Task: estimate the HSE result for rhombohedral SrAl2ZrO6 [R32, #155] (on the lattice of BaAl2ZrO6).
Answer: calculated direct gap E_g,dir 5.046 eV

Task: estimate the r²SCAN result for tetragonal LaPtPb2Si [I4mm, #107] (+2.4% uniaxial strain along [110]).
Answer: a 4.831 angstrom, cell length c 10.69 angstrom, ρ_calc 10.34 g/cm^3, mean nearest-neighbour distance 2.721 angstrom, shortest center-to-vertex distance in the Pb coordination polyhedron 2.792 angstrom and longest center-to-vertex distance in the Pb coordination polyhedron 2.937 angstrom

Q: What does MS1 give for trigonal Al6NP4As [P3m1, #156] (at 8 GPa)?
A: The threshold energy for strong absorption (10 per micrometer) is 3.845 eV, the reflectivity at 589 nm is 23.93 %, the refractive index at 589 nm is 2.914, the extinction coefficient at 589 nm is 0.059, the refractive index at 193 nm is 2.074 and the extinction coefficient at 193 nm is 2.810.

Task: estimate the r²SCAN result for Tl2Cu2ZrSe4 [C2/m].
Answer: volume 24 Å³/atom

Q: What does r2SCAN+rVV10 give for Sb2B3N3P2 [R3m]?
A: The mean density of states in a window of roughly ±0.2 eV centred on E_F is 0.200 states/eV per atom.

Q: What does HSE give for trigonal Hg5BeS3Se3 [P3m1, #156]?
A: The calculated bandgap is 0.2 eV.

Task: estimate the r²SCAN result for tetragonal Ni2AuZn [I4/mmm, #139] (-0.75% biaxial strain in the (001) plane).
Answer: average electron speed at the Fermi level 3.203 10⁵ m/s, total energy per atom referenced to zero strain 0.438 meV per atom and direction-averaged in-plane stress σ_ip (positive for tension) -0.632 GPa

Q: What does r²SCAN give for trigonal VCrGaC [P3m1, #156] (P3m1 order with 17% unlike pairs)?
A: The ρ_calc is 6.747 g/cm^3, the mean nearest-neighbour distance is 2.146 angstrom, the a is 2.892 angstrom and the cell length c is 25.09 angstrom.

Task: estimate the TASK result for rhombohedral HfCuF6 [R-3, #148].
Answer: mean density of states in a window of roughly ±0.2 eV centred on E_F 0.608 states/eV per atom, spin polarization near the Fermi level -100 % and highest spin moment of any atom 0.816 μ_B

Q: What does GGA-PBEsol give for 6H-ZnS [P63mc, #186] (-1% biaxial strain in the (10-10) plane)?
A: The volume is 19 Å³/atom.
When unstrained ZnS (10-layer polytype, P63mc) is measured, the volume is 19.76 Å³/atom (diffraction).

Q: What does PET-OMat-S (machine-learned potential) give for tetragonal CaCoFeGe2 [I-4m2, #119]?
A: The elastic constant C44 is 55.48 GPa, the ν_H is 0.253, the longitudinal wave speed c_L in a polycrystal is 5.185 km/s, the S-wave velocity of the polycrystalline material is 2.983 km/s and the θ_D^el is 386.6 K.

Q: What does r²SCAN give for tetragonal FePt3Cu2 [P4/mmm, #123]?
A: The ρ_calc is 15.60 g/cm^3, the mean nearest-neighbour distance is 2.603 angstrom, the a is 3.081 angstrom, the cell length c is 8.613 angstrom and the average distance from the Cu site to its 14 nearest neighbors is 2.780 angstrom.

Q: What does HSE give for orthorhombic GaInPAs [Pmm2, #25]?
A: The calculated direct gap E_g,dir is 1.129 eV.

Q: What does GGA-PBEsol give for Ta2Mo8AlNi [P-1]?
A: The bulk modulus is 236 GPa.

Q: What does GGA-PBEsol give for monoclinic Ba2AlGeP [P21/m, #11] (on the lattice of Ba2AlSnP)?
A: The θ_D^el is 173.6 K.

Task: estimate the GAM result for orthorhombic ZrZnPbAl [Pmmm, #47] (remark: doubtful).
Answer: average electron speed at the Fermi level 5.911 10⁵ m/s

Q: What does r²SCAN give for Zr6ZnSb2 [P-62m] (at 1 GPa)?
A: The volume is 22 Å³/atom.

Q: What does PBEsol+DMFT give for orthorhombic ZrV2N [Cmmm, #65] (at 5 GPa)?
A: The calculated bandgap is 0.0 eV.

Q: What does MACE-MPA-0 (machine-learned potential) give for cubic MgPt2 [Fd-3m, #227] (on the lattice of MgNi2)?
A: The bulk modulus is 583 GPa.

Q: What does GGA-PBEsol give for tetragonal LuPt2Al2 [P4/nmm, #129] (on the lattice of LaPt2Al2)?
A: The calculated bandgap is 0.0 eV.

Q: What does r²SCAN give for monoclinic Ag2HgSnS3Se [Pm, #6]?
A: The reflectivity at 589 nm is 21.52 %, the extinction coefficient at 589 nm is 0.603, the refractive index at 193 nm is 2.019 and the extinction coefficient at 193 nm is 1.636.

Task: estimate the r²SCAN result for orthorhombic Ti2Co3NiAl10 [Amm2, #38] (+1.6% uniaxial strain along [010]).
Answer: a 5.489 angstrom, unit-cell edge length b 5.582 angstrom, cell length c 14.27 angstrom, ρ_calc 4.566 g/cm^3, mean nearest-neighbour distance 2.476 angstrom and shortest center-to-vertex distance in the Al coordination polyhedron 2.384 angstrom

Q: What does r²SCAN give for MnZn3Pt12 [Im-3m]?
A: The magnetic moment is 0.3 Bohr magnetons per atom.

Q: What does PET-OMat-S (machine-learned potential) give for GdMnRuSn2 [I-4m2]?
A: The volume is 21 Å³/atom.

Task: estimate the HSE result for rhombohedral RbBiCl6 [R-3m, #166] (on the lattice of CsBiCl6).
Answer: mean nearest-neighbour distance 2.671 angstrom and average distance from the Rb site to its 12 nearest neighbors 4.031 angstrom

Task: estimate the r²SCAN result for cubic Ag3Ge [Pm-3m, #221].
Answer: ρ_calc 9.479 g/cm^3, mean nearest-neighbour distance 2.906 angstrom, a 4.110 angstrom and average distance from the Ag site to its first coordination shell 2.906 angstrom

Task: estimate the evGW0@r2SCAN result for orthorhombic CdSn2ZnO4 [Imm2, #44].
Answer: calculated direct gap E_g,dir 2.196 eV

Task: estimate the GGA-PBEsol result for monoclinic Ta4VFe [C2/m, #12].
Answer: mean density of states in a window of roughly ±0.2 eV centred on E_F 0.834 states/eV per atom and highest spin moment of any atom 0.166 μ_B

Task: estimate the r2SCAN+D3(BJ) result for monoclinic W2Re2S7Te [Pm, #6].
Answer: bulk modulus 49 GPa

Task: estimate the GGA-PBEsol result for monoclinic K2BaCd2Se4 [C2/m, #12].
Answer: formation energy from the elements -1.1 eV atom⁻¹

Task: estimate the r²SCAN result for α-Cr (-1% biaxial strain in the (001) plane).
Answer: calculated bandgap 0.0 eV
Experiment gives unstrained Cr (Im-3m) a band gap of 0 eV (a metal, no gap).

Task: estimate the SevenNet-l3i5 (machine-learned potential) result for Sc3AlO6 [R3].
Answer: volume 11 Å³/atom